DFT results

Ba2ZrSnO6 (Fm-3m, no. 225), phosphorus replacing oxygen, on 1 of 24 sublattice sites | hybrid DFT (HSE06) | calculated maximum bandgap in the neighbourhood of the Fermi energy: 2.641 eV | M_tot per cell: 1 μB | highest spin magnetic moment among all atomic sites: 0.336 μB [lab value: undoped BaZr0.5Sn0.5O3 (alloy, Pm-3m): band gap 4.2 eV (UV-vis diffuse reflectance at room temperature)]